How well do first-principles methods describe LiInSn (F-43m)?

### Volume
| source | value | notes |
|---|---|---|
| a learned potential, on a structure that the potential relaxed and DFT didn't, by a learned potential, on a structure that it relaxed and DFT didn't | 24.43 Å³/atom | calculated |
| lab | 24.80 Å³/atom | diffraction |